HAlS2 (Pmn21) by evGW0@r2SCAN → strong-absorption onset (α = 10 μm⁻¹) 6.133 eV, index of refraction n for 193 nm light 3.432, extinction coefficient k at 193 nm 0.426
Cu2ScGeP (I4mm) by PET-OMat-S (machine-learned potential) → VRH shear modulus G 27.04 GPa, aggregate Young's modulus Y (VRH) 74.91 GPa, elastic stiffness c11 170.8 GPa, elastic stiffness c12 61.80 GPa, elastic stiffness c13 86.72 GPa, elastic stiffness c33 169.0 GPa
Pt2Si3 (P63/mmc), -0.5% uniaxial strain along [11-20] by PET-OMat-S (machine-learned potential) → strain energy 0.110 meV atom⁻¹, axial stress under uniaxial loading (tensile positive) -0.457 GPa
PbGe3O8 (C2/m), +0.8% axial strain in the [010] direction by HSE06@PBE → calculated bandgap 2.00 eV
AsTe (C2/c), under an applied pressure of 3 GPa by r2SCAN+D3(BJ) → cell volume per atom 27.0 Å³/atom
Al4ScN5 (Immm) by M11 → median optical transition energy 16.27 eV
Co7Fe (Pmmm) by SevenNet-0 (machine-learned potential) → cell volume per atom 10.9 Å³/atom
VNbO5 (P4/nmm) by r2SCAN → cell volume per atom 13.4 Å³/atom
Si2H2Cl4 (P21/c), at the lattice parameters of Ge2H2Cl4 by LDA → calculated bandgap 4.08 eV
Cu2GeS3 (Imm2), +1.5% biaxial strain parallel to (001) by vdW-DF3-opt1 → calculated bandgap 0.00 eV [observed: unstrained Cu2GeS3 (Cc): band gap 1.65 eV (powder, 295 K, quantum-efficiency edge)]
CaBa2B2O6 (R-3m) by PBEsol → formation energy -2.93 eV per atom
Lu4CuIn3 (P4/mmm), +0.8% biaxial strain in the (001) plane by r2SCAN (remark: doubtful) → N(E) within ~0.2 eV of EF 0.594 states/eV per atom, strain energy 0.542 meV atom⁻¹